DFT results

rock-salt MgSe, at 3 GPa; PBEsol on HSE06 bands+SOC; orientation-averaged electron mobility at room temperature 169.4 cm²/Vs; hole mobility at room temperature averaged over x, y and z 30.19 cm²/Vs
wurtzite AlN (space group P6<sub>3</sub>mc, #186), under biaxial strain of +0.5% in the (10-10) plane; PBEsol on HSE06 bands+SOC; orientation-averaged electron mobility at room temperature 839.5 cm²/Vs; μ<sub>n</sub> (∥ strain plane, avg., 300 K) 780.5 cm²/Vs; μ<sub>n</sub> (300 K, normal to strain plane) 957.5 cm²/Vs; hole mobility at room temperature averaged over x, y and z 65.89 cm²/Vs; 300 K average hole mobility in the plane of the applied strain 86.87 cm²/Vs; mobility of holes along the normal to the strained plane at room temperature 23.91 cm²/Vs; vs experimental value: unstrained AlN (P63mc): electron mobility = 426 cm²/(V s); unstrained AlN (wurtzite, P63mc): hole mobility = 14 cm²/(V s) (300 K, intrinsic)
cubic BAs (space group F-43m), at 16 GPa; PBEsol on HSE06 bands+SOC; orientation-averaged electron mobility at room temperature 1471 cm²/Vs; hole mobility at room temperature averaged over x, y and z 2020 cm²/Vs
ZB AsGa, under biaxial strain of +1.2% in the (001) plane; PBEsol on HSE06 bands+SOC; orientation-averaged electron mobility at room temperature 9813 cm²/Vs; μ<sub>n</sub> (∥ strain plane, avg., 300 K) 9632 cm²/Vs; μ<sub>n</sub> (300 K, normal to strain plane) 10180 cm²/Vs; hole mobility at room temperature averaged over x, y and z 674.4 cm²/Vs; 300 K average hole mobility in the plane of the applied strain 516.1 cm²/Vs; mobility of holes along the normal to the strained plane at room temperature 990.9 cm²/Vs; vs experimental value: unstrained AsGa (F-43m): hole mobility = 400 cm²/(V s) (300 K, handbook's upper value for pure samples); unstrained AsGa (cubic, F-43m): electron mobility = 8500 cm²/(V s) (300 K)
AlBNP (space group R3m, #160), strained +4.5% in shear between [1-100] and [0001]; PBEsol on HSE06 bands+SOC; orientation-averaged electron mobility at room temperature 516.6 cm²/Vs
zinc-blende InP (space group F-43m, #216); PBEsol on HSE06 bands+SOC; orientation-averaged electron mobility at room temperature 3717 cm²/Vs; μ<sub>n</sub> (∥ strain plane, avg., 300 K) 3717 cm²/Vs; μ<sub>n</sub> (300 K, normal to strain plane) 3717 cm²/Vs; hole mobility at room temperature averaged over x, y and z 169.5 cm²/Vs; 300 K average hole mobility in the plane of the applied strain 169.5 cm²/Vs; mobility of holes along the normal to the strained plane at room temperature 169.5 cm²/Vs; vs experimental value: electron mobility = 4500 cm²/(V s) (zincblende, 300 K), hole mobility = 150 cm²/(V s) (cubic, 300 K)
zinc-blende OZn, under biaxial strain of -1% in the (001) plane; PBEsol on HSE06 bands+SOC; orientation-averaged electron mobility at room temperature 307.0 cm²/Vs; μ<sub>n</sub> (∥ strain plane, avg., 300 K) 306.9 cm²/Vs; μ<sub>n</sub> (300 K, normal to strain plane) 307.3 cm²/Vs; vs experimental value: unstrained OZn (zincite, P63mc): electron mobility = 200 cm²/(V s) (lattice mobility)
cubic SZn, under biaxial strain of +2.4% in the (001) plane; PBEsol on HSE06 bands+SOC; orientation-averaged electron mobility at room temperature 438.1 cm²/Vs; μ<sub>n</sub> (∥ strain plane, avg., 300 K) 440.5 cm²/Vs; μ<sub>n</sub> (300 K, normal to strain plane) 433.5 cm²/Vs; hole mobility at room temperature averaged over x, y and z 69.98 cm²/Vs; 300 K average hole mobility in the plane of the applied strain 58.61 cm²/Vs; mobility of holes along the normal to the strained plane at room temperature 92.72 cm²/Vs; vs experimental value: unstrained SZn (cubic, F-43m): hole mobility = 0.001 m²/(V s) (298 K); unstrained SZn (sphalerite, F-43m): electron mobility = 180 cm²/(V s) (298 K)
GeSiC2 (space group P-4m2); PBEsol on HSE06 bands+SOC (remark: doubtful); orientation-averaged electron mobility at room temperature 1330 cm²/Vs; electron mobility (⊥ c, 300 K) 1001 cm²/Vs; mobility of electrons parallel to the c axis at room temperature 1987 cm²/Vs; hole mobility at room temperature averaged over x, y and z 376.8 cm²/Vs; hole mobility in the ab plane at room temperature 379.3 cm²/Vs; hole mobility along the c axis at room temperature 371.7 cm²/Vs
AuCs (space group Pm-3m, #221); PBEsol on HSE06 bands+SOC; orientation-averaged electron mobility at room temperature 163.8 cm²/Vs; μ<sub>n</sub> (∥ strain plane, avg., 300 K) 163.8 cm²/Vs; μ<sub>n</sub> (300 K, normal to strain plane) 163.8 cm²/Vs; hole mobility at room temperature averaged over x, y and z 386.0 cm²/Vs; 300 K average hole mobility in the plane of the applied strain 386.0 cm²/Vs; mobility of holes along the normal to the strained plane at room temperature 386.0 cm²/Vs
zinc-blende GaP (space group F-43m); PBEsol on HSE06 bands+SOC; orientation-averaged electron mobility at room temperature 280.4 cm²/Vs; hole mobility at room temperature averaged over x, y and z 237.8 cm²/Vs; vs experimental value: electron mobility = 190 cm²/(V s) (zinc blende, 300 K), hole mobility = 150 cm²/(V s) (zincblende, 300 K)
rock-salt SrTe (space group Fm-3m, #225), under biaxial strain of +2.4% in the (111) plane; PBEsol on HSE06 bands+SOC; orientation-averaged electron mobility at room temperature 63.95 cm²/Vs; μ<sub>n</sub> (∥ strain plane, avg., 300 K) 63.71 cm²/Vs; μ<sub>n</sub> (300 K, normal to strain plane) 64.45 cm²/Vs; hole mobility at room temperature averaged over x, y and z 59.81 cm²/Vs; 300 K average hole mobility in the plane of the applied strain 50.73 cm²/Vs; mobility of holes along the normal to the strained plane at room temperature 77.97 cm²/Vs
zinc-blende GaSb (space group F-43m); PBEsol on HSE06 bands+SOC; orientation-averaged electron mobility at room temperature 36400 cm²/Vs; hole mobility at room temperature averaged over x, y and z 918.9 cm²/Vs; vs experimental value: electron mobility = 5000 cm²/(V s) (cubic, 300 K), hole mobility = 1400 cm²/(V s) (cubic, 300 K)
ordered Cd<sub>0.5</sub>Mg<sub>0.5</sub>S<sub>0.5</sub>Se<sub>0.5</sub> (space group P3m1, #156); PBEsol on HSE06 bands+SOC; orientation-averaged electron mobility at room temperature 271.2 cm²/Vs; electron mobility (⊥ c, 300 K) 279.8 cm²/Vs; mobility of electrons parallel to the c axis at room temperature 254.0 cm²/Vs; hole mobility at room temperature averaged over x, y and z 16.94 cm²/Vs; hole mobility in the ab plane at room temperature 18.87 cm²/Vs; hole mobility along the c axis at room temperature 13.07 cm²/Vs
2H-CSi; PBEsol on HSE06 bands+SOC; orientation-averaged electron mobility at room temperature 1587 cm²/Vs; electron mobility (⊥ c, 300 K) 1303 cm²/Vs; mobility of electrons parallel to the c axis at room temperature 2154 cm²/Vs; μ<sub>n</sub> (∥ strain plane, avg., 300 K) 1729 cm²/Vs; μ<sub>n</sub> (300 K, normal to strain plane) 1303 cm²/Vs; hole mobility at room temperature averaged over x, y and z 133.3 cm²/Vs; vs experimental value: CSi (4H, P63mc): electron mobility = 980 cm²/(V s) (298 K), electron mobility = 950 cm²/(V s) (in the basal plane), electron mobility = 0.1 m²/(V s) (along c); CSi (phase not stated): hole mobility = 120 cm²/(V s)
rutile GeO<sub>2</sub>, rutile-type starting structure; PBEsol on HSE06 bands+SOC; orientation-averaged electron mobility at room temperature 395.7 cm²/Vs; electron mobility (⊥ c, 300 K) 346.7 cm²/Vs; mobility of electrons parallel to the c axis at room temperature 493.7 cm²/Vs